Computed values

Nb1 O6 Pb2 Sc1 in P4/mmm by vdW-DF-cx => theoretical minimum direct energy gap 1.351 eV; vs experiment: Nb1 O6 Pb2 Sc1 (alloy, Pm-3m): band gap = 3.2 eV (optical absorption edge)
C2 N3 Nb2 Ti3 in Imm2, under biaxial strain of -2.25% in the (001) plane by r²SCAN => a 3.002 Å, cell parameter along the b axis 4.243 Å, c lattice constant 15.69 Å, mass density 6.572 g/cm³, mean distance to the closest neighbouring atom 2.119 Å, minimum distance from C to its nearest neighbors 2.105 Å
Mg1 O3 Zn2 in Cmc2₁, -0.8% strain applied along the [010] axis by PET-OMat-S (machine-learned potential) => E_strain 0.289 meV atom⁻¹, uniaxial stress (+ tensile, − compressive) -0.950 GPa
Au3 S2 Ta1 Te2 in Cmm2, under biaxial strain of -1.6% in the (010) plane by r²SCAN => a 8.248 Å, cell parameter along the b axis 9.010 Å, c lattice constant 5.977 Å, mass density 8.159 g/cm³, mean distance to the closest neighbouring atom 2.485 Å, minimum distance from Te to its nearest neighbors 2.670 Å
O6 Si2 Sn1 in C2 by r2SCAN+D3(BJ) => volume per atom 13.7 Å³/atom
Al1 As3 Ga2 in Imm2 by GW (G0W0@PBEsol) => theoretical bandgap energy 1.41 eV
Fe3 O6 Te1 in R3 by r²SCAN => mass density 5.779 g/cm³, mean distance to the closest neighbouring atom 1.990 Å, a 5.317 Å, c lattice constant 13.77 Å
Nb1 S2, 2D sheet, cell parameters taken from NbSe₂ by SevenNet-l3i5 (machine-learned potential) => lowest zone-center optical phonon frequency (negative if imaginary) 211.8 cm⁻¹
InGaAl2N4 in P3m1 by GGA-PBEsol => E_form -0.83 eV per atom
O6 Pb1 Sr1 Ti2 in Imm2 by r²SCAN => theoretical bandgap energy 2.57 eV; vs experiment: Pb0.5Sr0.5TiO3 (alloy): optical gap = 3.55 eV (film)
Cr1 Ge1 Te3, 2D sheet, cell parameters taken from CrSiTe₃ by GGA-PBEsol => mean distance to the closest neighbouring atom 2.576 Å, geometric thickness (center to center of the outermost atoms) 3.439 Å, average distance from the Ge site to its 4 nearest neighbors 2.540 Å
Ag3AsSe3 in R3c by r²SCAN => E_form -0.14 eV per atom; vs experiment: formation enthalpy = -101.8 kJ/mol, or -0.1507 eV/atom (powder, 298 K, EMF with solid electrolyte)
ordered InAs₀.₈Sb₀.₂ in R3m by GFN1-xTB (tight binding) => volume per atom 29.4 Å³/atom
InGaAl2O6 in P-3m1 by GGA-PBEsol => volume per atom 10.3 Å³/atom
Ga1 In1 O3 in C2/m, at 8 GPa by mBJ => theoretical bandgap energy 3.76 eV; vs experiment: Ga1 In1 O3 (β-Ga2O3 type, C2/m) at ambient pressure: band gap = 3.3 eV (approximate)
Al4 Ni1 Pt3 in R3, under biaxial strain of +0.5% in the (0001) plane by r²SCAN => lowest zone-center optical phonon frequency (negative if imaginary) 96.14 cm⁻¹
ordered Ga₀.₇₅Al₀.₂₅ in I4/mmm, at 8 GPa by GGA-PBE => electronic density of states near the Fermi level (within about 0.2 eV) 0.389 states/eV per atom, average band velocity magnitude at E_F 14.90 10⁵ m/s
ordered NiSi₀.₂₅Ge₀.₇₅ in Pm, under biaxial strain of -1% in the (001) plane by PET-MAD-S 1.6 (machine-learned potential) => E_strain 1.729 meV atom⁻¹, average in-plane stress (tensile positive) -2.159 GPa
Zn2Al2O5 in P63/mmc, at 8 GPa by r²SCAN => theoretical minimum direct energy gap 2.818 eV
Ba1 Mn1 Sb2 in I4/mmm by MACE-MPA-0 (machine-learned potential) => volume per atom 30.8 Å³/atom; vs experiment: volume = 31.22 Å³/atom (diffraction)
Nb1 O4 Ti1 in I4̄m2, -0.8% strain applied along the [110] axis by WC => electronic density of states near the Fermi level (within about 0.2 eV) 0.635 states/eV per atom, spin polarization near E_F 47.88 %, maximum local spin moment 0.352 μ_B, E_strain 0.293 meV atom⁻¹, uniaxial stress (+ tensile, − compressive) -0.953 GPa
ZrTi3N4 in Imma by GFN1-xTB (tight binding) => ΔE relative to the P4/mmm configuration -71.91 meV atom⁻¹
I2 K1 Na1 O8 in R3̄m by PBE0@PBE => theoretical minimum direct energy gap 5.114 eV
Fe1 Ni1 Pt1 in P3m1, ε_biax = +2% in the (0001) plane, all other strains zero by GGA-PBEsol => mean distance to the closest neighbouring atom 2.526 Å, minimum distance from Ni to its nearest neighbors 2.461 Å, first-shell Ni bond distance (max.) 2.693 Å